Calculated properties

DFT-PBE run on TiSnS4 [Imma], -1% uniaxial strain along [100] finished: largest Ti–ligand distance in the first coordination shell = 2.499 Å, avg. transverse strain εT = 0.203 %
AM05 run on Fe7Sn4 [No. 187] finished: theoretical energy gap = 0.00 eV
DFT-PBEsol run on CoPdGe2 [P21] finished: volume per atom = 13.8 Å³/atom
TPSS run on InVO4-III (remark: doubtful: it includes the strain energy of another functional's geometry) finished: heat of formation = -2.01 eV/atom
DFT-PBEsol run on Sr2CrCoO6 [No. 123] finished: volume per atom = 10.8 Å³/atom
B3LYP run on AuCo4GaS8 [No. 216], at 2 GPa finished: theoretical energy gap = 1.91 eV
PBEsol+D3 run on wurtzite ZnS [No. 186], biaxially strained by +1.5% in the (10-10) plane finished: conduction-band effective mass = 0.17 m_e [expt.: unstrained ZnS (P63mc): electron mass 0.28 m_e (experimental value quoted from Madelung's 1992 compilation)]
DFT-PBEsol run on Mg2TaSb3O12 [Cmm2] (remark: without LO-TO splitting) finished: highest phonon wavenumber at q = 0 (without LO–TO splitting) = 831 cm^-1
GFN1-xTB (tight binding) run on SnSi5 [C2/m] finished: bulk elastic modulus = 82 GPa
PET-OMat-S+D3(BJ) (machine-learned potential) run on alpha-AlH3 finished: G_Hill = 44.28 GPa, Young's modulus (Voigt–Reuss–Hill average) = 89.91 GPa, C11 = 76.39 GPa, C12 = -17.15 GPa, C13 = 17.69 GPa, C33 = 112.6 GPa
DFT (LDA) run on w-BN [No. 186] finished: ε∞ (isotropic average) = 4.593, static refractive index n(0) averaged over directions = 2.143, birefringence (ne − no) = 0.036 [expt.: BN (cubic): electronic permittivity 4.5 (polycrystal, 298 K, hot-pressed compact of crystallites, infrared reflectivity oscillator analysis); BN (hexagonal layered (hBN), P63/mmc): size of the birefringence 0.9 (single crystal, at 250 nm, optically negative, imaging spectroscopic ellipsometry); BN (phase not stated): refractive index 2.117 (at 589 nm, 4-coordinate polymorph)]
DFT-PBEsol run on TaWS2Se2, 2D form, strained +1.5% along both in-plane axes finished: mean density of states in a window of roughly ±0.2 eV centred on EF = 0.452 states/eV per atom, strain energy = 6.316 meV/atom, average in-plane stress (tensile positive) = 2.222 N/m